Simulation summary

Crystal	Space group	System	Theory	Remark	Volume [Å³/atom]	experimental value
monoclinic Au4Ag2Cd3	No. 12	(010) biaxial strain, ε = -2.4%	hybrid DFT (HSE06)	doubtful: the k-mesh, or the interpolation on it, may be too coarse	19	-
WCo6	I4/mmm	-	PET-OMat-S (machine-learned potential)	-	12	-
trigonal Ag2V2TiSe6	No. 162	-	DFT (PBEsol)	-	20	-
Cu3Au-type TiPt3	-	-0.5% [001] uniaxial strain	rMS-RPBEl	-	15	unstrained TiPt3 (Pm-3m): volume 14.80 Å³/atom (diffraction)
C4H6S4	P21/c	-	rVV10	-	13	volume 13.47 Å³/atom (293 K, diffraction)
MgYNi4	F-43m	+1% uniaxial strain along [110]	DFT (r2SCAN)	-	14	-
TaTi2W3Al2	C2	-	optB88-vdW	-	16	-
rhombohedral FeCo5Pd	No. 160	-0.8% [11-20] uniaxial strain	DFT (PBEsol)	-	11	-
orthorhombic LiMgLa2Ru2Si4	No. 21	-	SevenNet-l3i5 (machine-learned potential)	-	18	-
Heusler MnPd2Sb	Fm-3m	-	DFT (PBEsol)	-	16	volume 16.57 Å³/atom (diffraction)
triclinic C6H8Cl6Cu2N4	No. 2	(001) biaxial strain, ε = -0.8%	r2SCAN+D3(BJ)	not the ground state	13	unstrained C6H8Cl6Cu2N4 (P-1): volume 13.16 Å³/atom (293 K, diffraction)
trigonal LaAlSi2	No. 164	-	DFT (r2SCAN)	-	22	volume 21.80 Å³/atom (diffraction)
tetragonal TiV2N	No. 129	-	r2SCAN+SOC	-	12	-
TaNb2VN4	Pmm2	at 9 GPa	DFT (r2SCAN)	-	10	-
Sr2SnH8	C2/m	-	DFT (PBEsol)	-	14	-
orthorhombic TiNi3	No. 59	-	DFT (r2SCAN)	-	11	TiNi3 (P63/mmc): volume 11.67 Å³/atom (diffraction)
cubic CoAgAl2	No. 225	at a pressure of 10 GPa	PET-OMat-S (machine-learned potential)	-	13	-
NiAs-type PtSn	-	(11-20) biaxial strain, ε = +0.75%	DFT (r2SCAN)	-	20	unstrained PtSn (P63/mmc): volume 19.81 Å³/atom (diffraction)
rhombohedral TaTe2	No. 160	at a pressure of 6 GPa	vdW-DF3-opt2	-	24	TaTe2 (C2/m) at ambient pressure: volume 26.32 Å³/atom (diffraction)
tetragonal MgNiO2	No. 123	-	DFT (r2SCAN)	-	9	-
orthorhombic Sr2Mg2SiGe	No. 26	-	DFT (PBEsol)	-	25	-
tetragonal NbTaGe	No. 129	-	OFR2	-	17	-
tetragonal VSi2	No. 139	-	MACE-MPA-0 (machine-learned potential)	-	13	VSi2 (P6422): volume 12.82 Å³/atom (diffraction)
Mn2Hf2CSi2	I4/mmm	spins ferromagnetic	DFT (r2SCAN)	doubtful	14	-